Simulation summary

Zr2VAl3 in R-3m, neutral vanadium-on-Al antisite defect, 24-atom cell by r²SCAN+D3(BJ)-ATM+SOC → DOS near E_F (about ±0.4 eV) 0.858 states/eV per atom
CdSn4Te5 in I4/m by HSE06 → DOS near E_F (about ±0.2 eV) 0.082 states/eV per atom
BaCdOS in P6_3mc, (11-20) face, 8.3 Å film by HISS (remark: doubtful: it includes the strain energy of another functional's geometry) → E_surf 0.6 J/m^2
B4N3P in Amm2, neutral V_B (next to 2 N), 64-atom cell by HSE06 (remark: doubtful) → total magnetization of the cell 0.000 μ_B, largest local spin magnetic moment μ_spin 0.000 μ_B
In7AlAs5Sb3 in Pm, neutral In-on-As antisite (site 3 of 5), 32-atom cell, from the pure elements by PBEsol → defect formation enthalpy ΔH_f 1.7 eV
BaP2O4H4 in Ccce, Cl substituting for O, 1 in 16 by LMBJ → calculated energy separation between the highest filled and lowest empty states 3.939 eV
Bi2Ge3O9 in P6_3/m, P_O (next to 1 Ge), 1 in 18 by PBEsol → total magnetization of the cell 1 μ_B, largest local spin magnetic moment μ_spin 0.372 μ_B
Ti6PtGe2 in P-62m, (10-10) face, 12.4 Å film by HSE06 → calculated electronic band gap 0.0 eV
cotunnite (lead chloride), Tl_Pb, 1 in 8 by r²SCAN+rVV10 → total magnetization of the cell 1 μ_B, largest local spin magnetic moment μ_spin 0.272 μ_B
Ca2InGaN2 in P4mm, neutral Ga_N (next to 1 Ga), 24-atom cell, from the pure elements by r2SCAN (remark: doubtful) → defect formation enthalpy ΔH_f 4.3 eV
BaZnAlSi2 in I-4m2, (100) surface, 6.7 Å film by PBEsol+D3(BJ) → DOS near E_F (about ±0.2 eV) 0.515 states/eV per atom
NbRuNiAl in I-4m2, neutral Al_Ni, 32-atom cell by r2SCAN → mean outward NN displacement Δr around the defect 0.033 Å, maximum host-atom displacement 0.070 Å
SrZn2Ge2 in P4/nmm, (100) face, 6.5 Å film by r²SCAN+SOC → calculated electronic band gap 0.0 eV [lab value: bulk SrZn2Ge2 (I4/mmm): band gap 0 eV (metallic, no gap)]
ScAu2Si in Cmcm, (110) surface, 11.1 Å film by PBEsol → E_surf 1.6 J/m^2
CaRhF6 in R-3 by mTASK → largest local spin magnetic moment μ_spin 0.836 μ_B
Ga2TeS in P2/m by HSE06+D3 → calculated electronic band gap 1.4 eV